| compound | space group | case | measured | theory | result |
|---|---|---|---|---|---|
| W3VC4 | P-6m2 | - | - | mBEEF | DOS within ~0.2 eV of EF 0.380 states/eV per atom |
| Zr6BSi2 | P-62m | - | - | r2SCAN+rVV10 | DOS within ~0.2 eV of EF 0.752 states/eV per atom |
| Mg2NiAg3 | R-3m | using the Mg2NiCu3 cell parameters | - | LDA | DOS within ~0.2 eV of EF 0.345 states/eV per atom |
| W4GaGe | P4/mmm | - | - | optB88-vdW | DOS within ~0.2 eV of EF 0.787 states/eV per atom |
| RuPdZn2 | P4/mmm | - | - | LDA (VWN)+SOC | DOS within ~0.2 eV of EF 0.879 states/eV per atom; Fermi-surface average of vF 3.268 10⁵ m/s |
| PdCuO2 | R-3m | - | - | GGA-PBEsol | DOS within ~0.2 eV of EF 0.801 states/eV per atom; Fermi-surface average of vF 3.029 10⁵ m/s; Voigt–Reuss–Hill shear modulus 47.34 GPa; VRH Young's modulus 130.6 GPa; C11 201.3 GPa; C12 127.2 GPa |
| BaIr2P2 | I4/mmm | - | - | rev-vdW-DF2 | DOS within ~0.2 eV of EF 0.524 states/eV per atom |
| Zn5InTe | P4/mmm | - | - | OFR2 | DOS within ~0.2 eV of EF 0.313 states/eV per atom |
| Al5Ga | Cmmm | - | - | vdW-DF-C09 | DOS within ~0.2 eV of EF 0.406 states/eV per atom |
| BaZn3Al4 | P4/mmm | - | - | LDA | DOS within ~0.2 eV of EF 0.345 states/eV per atom |
| GaAlNSb | Pmc21 | - | - | LDA | DOS within ~0.2 eV of EF 0.198 states/eV per atom |
| Cu3Te2 | P-3m1 | using the Ag3Te2 cell parameters | - | HSE | DOS within ~0.2 eV of EF 0.423 states/eV per atom |
| Lu2SnSe | R-3m | using the La2SnSe cell parameters | - | optB88-vdW | DOS within ~0.2 eV of EF 0.162 states/eV per atom; Fermi-surface average of vF 3.935 10⁵ m/s |
| RuCu2Al3 | P-3m1 | - | - | rev-vdW-DF2 | DOS within ~0.2 eV of EF 0.315 states/eV per atom |
| Ti3MoSi2 | P4/mmm | - | - | HISS | DOS within ~0.2 eV of EF 0.314 states/eV per atom |
| MoRh2Zn | Pmmm | - | - | r2SCAN-L | DOS within ~0.2 eV of EF 0.730 states/eV per atom; Fermi-surface average of vF 4.393 10⁵ m/s |
| B2 FeAl | - | - | ordered moment 0 μB (for Fe) | AM05 | DOS within ~0.2 eV of EF 1.112 states/eV per atom; Fermi-surface average of vF 3.128 10⁵ m/s; spin polarisation near the Fermi level -72.29 %; largest atomic spin magnetic moment 0.719 μB |
| Rh2Sb | P63/mmc | - | - | LDA | DOS within ~0.2 eV of EF 0.924 states/eV per atom |
| Ti2MoAu | Fm-3m | - | - | MS2 | DOS within ~0.2 eV of EF 0.925 states/eV per atom; Fermi-surface average of vF 3.090 10⁵ m/s |
| AlB2 | P6/mmm | -1% [0001] uniaxial strain | - | rSCAN | DOS within ~0.2 eV of EF 0.113 states/eV per atom |
| PdBr4 | I41md | - | - | GGA-PBEsol | DOS within ~0.2 eV of EF 0.973 states/eV per atom |
| Nb2AuC | R-3m | - | - | r²SCAN | DOS within ~0.2 eV of EF 0.500 states/eV per atom; Fermi-surface average of vF 4.868 10⁵ m/s |
| SnPbSi | P-3m1 | - | - | HSE | DOS within ~0.2 eV of EF 0.119 states/eV per atom; Voigt–Reuss–Hill shear modulus 22.57 GPa; VRH Young's modulus 57.91 GPa; C11 70.86 GPa; C12 30.19 GPa; C13 26.34 GPa |
| ZrCo3Si2 | P6/mmm | - | - | BEEF-vdW | DOS within ~0.2 eV of EF 0.632 states/eV per atom |
| ScPt5P | P4/mmm | - | - | GGA-PBEsol | DOS within ~0.2 eV of EF 0.198 states/eV per atom; Voigt–Reuss–Hill shear modulus 86.23 GPa; VRH Young's modulus 230.4 GPa; C11 335.0 GPa; C12 213.0 GPa; C13 157.3 GPa |
| Hf2TiN | Immm | - | - | PBEsol+SOC | DOS within ~0.2 eV of EF 0.612 states/eV per atom |
| LaAgNiZn | R3m | - | - | HSE | DOS within ~0.2 eV of EF 0.497 states/eV per atom; Fermi-surface average of vF 5.636 10⁵ m/s; Voigt–Reuss–Hill shear modulus 23.46 GPa; VRH Young's modulus 63.47 GPa; C11 111.4 GPa; C12 62.01 GPa |
| NbWSSe3 | P3m1 | 8 GPa | - | r2SCAN+D3(BJ) | DOS within ~0.2 eV of EF 0.435 states/eV per atom |
| Ru4NiAl5 | P4/mmm | - | - | r2SCAN+rVV10 | DOS within ~0.2 eV of EF 0.606 states/eV per atom |
| hcp Cu | - | - | - | LDA | DOS within ~0.2 eV of EF 0.311 states/eV per atom; Fermi-surface average of vF 10.21 10⁵ m/s |
| MgHfAg4 | Cmmm | - | - | r²SCAN | DOS within ~0.2 eV of EF 0.386 states/eV per atom |
| HfTi2Cr | Immm | - | - | MS0 | DOS within ~0.2 eV of EF 1.025 states/eV per atom; Fermi-surface average of vF 2.959 10⁵ m/s |